Simulation summary

Formula; Space group; System; experimental value; Method; Bulk modulus [GPa]
Ti2Mo2CN; I-4m2; -; -; DFT (PBEsol); 207
rock-salt TaC; Fm-3m; at 4 GPa; TaC (Fm-3m) at ambient pressure: bulk modulus = 344 GPa (room-temperature experiment of Brown et al. 1966); PET-OMAD-S (machine-learned potential); 324
HfZr₃N₄; P6̄m2; -; -; PET-MAD-S 1.6 (machine-learned potential); 235
Ti₂VCN₂; I4/mmm; -; -; PET-OMat-S (machine-learned potential); 268
VCoSi; F4̄3m; -; -; PET-OMat-S (machine-learned potential); 190
Nb; Im-3m; -; bulk modulus = 170 GPa (polycrystal, 293 K); DFT-LDA; 192
B2 CsBr; -; -; bulk modulus = 15.93 GPa (cesium chloride, single crystal, from stiffness constants); AM05; 14
NbRuRhAl; P4mm; -; -; PET-OMat-S (machine-learned potential); 205
TiWAlC; P6₃mc; -; -; PET-OMat-S (machine-learned potential); 173
rock-salt BaTe; Fm3̄m; -; bulk modulus = 30.5 GPa (rock-salt); rev-vdW-DF2; 30
AuCuAl; F4̄3m; -; -; DFT (PBEsol); 121
SnN₃; R3̄m; -; -; DFT (PBEsol); 106
cristobalite-like GeSe₂; I4̄2d; -; -; DFT (PBEsol); 18
rock-salt AgBr; -; -; bulk modulus = 40.5 GPa (300 K); GFN1-xTB (tight binding); 55
LaPb₃; Pm3̄m; pressure: 8 GPa; -; PET-OMAD-S (machine-learned potential); 84
CoNiSi4; P4/mmm; -; -; DFT (PBEsol); 184